DFT results

crystal	space group	case	theory	result	measured
CuPt3CrS5	Imm2	-	r2SCAN+rVV10	ΔEf -0.48 eV atom⁻¹	-
In3Te4Br	Cm	-	r2SCAN+rVV10	density 5.37 g/cc; decomposition energy ΔEd (compound minus competing phases) 12 meV per atom; atomization energy per atom 2.94 eV atom⁻¹	-
Al5GeV3SiO16	P1	-	DFT-HSE06	calculated energy gap 2.97 eV	-
CrMoF7	P21/c	-	r2SCAN+U+rVV10	average volume per atom 12.3 A^3/atom	-
LaMnN2	Pmmn	-	DFT-r2SCAN	calculated energy gap 0.47 eV	-
CuMgFeO3	P21/m	-	r2SCAN+U	site magnetic moment (max.) 3.98 μB; saturation magnetic polarisation Js 0.00 T; ferromagnetic stabilization energy relative to the lowest competing magnetic order -10 meV per magnetic atom	-
MoB2O6	Cm	-	DFT-r2SCAN	density 2.68 g/cc; decomposition energy ΔEd (compound minus competing phases) 100 meV per atom; atomization energy per atom 6.13 eV atom⁻¹	-
Ag2Hf2O5	C2/m	NSP calculation	DFT-r2SCAN	ΔEf -2.52 eV atom⁻¹	-
GeF4	Cmce	NSP calculation	r2SCAN+rVV10	average volume per atom 11.4 A^3/atom	GeF4 (I-43m): volume = 16.50 Å³/atom (diffraction)
Ti4Fe16AlSi11	I4/mmm	(100)-oriented surface, NSP calculation	DFT-r2SCAN	γ_surf 2.58 J/m^2	-
AlSi3	Imma	-	DFT-r2SCAN	ΔEf 0.03 eV atom⁻¹	-
KMgSb	P4/nmm	-	HSEsol	total magnetic moment per atom 0.00 μB/atom	-
Ta6Co6Si	R-3m	-	the RPA on formation and cohesion (on r2SCAN's orbitals)	RPA atomization energy per atom 6.35 eV atom⁻¹	-
VRhGe	Pnma	-	DFT-r2SCAN	ΔEf -0.53 eV atom⁻¹	-
Hf2TeSe	P-6m2	(10-13) surface	DFT-r2SCAN	γ_surf 1.23 J/m^2	-
CaMnBeP2	P3m1	-	DFT-r2SCAN	site magnetic moment (max.) 3.62 μB; saturation magnetic polarisation Js 0.00 T; ferromagnetic stabilization energy relative to the lowest competing magnetic order -283 meV per magnetic atom	-
Li3ScNi2	Pm	-	DFT-r2SCAN	calculated energy gap 0.00 eV	-
YMnAlSi2	P-3m1	-	DFT-r2SCAN	ΔEf -0.44 eV atom⁻¹	-
Ba3Y2Ir2O12	Pn-3m	-	r2SCAN, by a search for non-collinear orders	M_tot (noncollinear) 0.00 μB per formula unit	-
PdAu2	Immm	-	MS2	ΔEf -0.09 eV atom⁻¹	-
Cs2KAs	F-43m	-	DFT-r2SCAN	density 3.97 g/cc; decomposition energy ΔEd (compound minus competing phases) 41 meV per atom; atomization energy per atom 1.68 eV atom⁻¹	-
Y2Zr2O7	P-1	-	AFQMC on cohesion (with the RPA's size correction)	AFQMC atomization energy per atom 7.45 eV atom⁻¹; proportion of the cohesion energy arising from correlation effects 30 %	-
Re6MnB3	P63mc	-	DFT-r2SCAN	average volume per atom 11.7 A^3/atom	-
CaZnHf2N4	P3m1	-	DFT-r2SCAN	average volume per atom 12.5 A^3/atom	-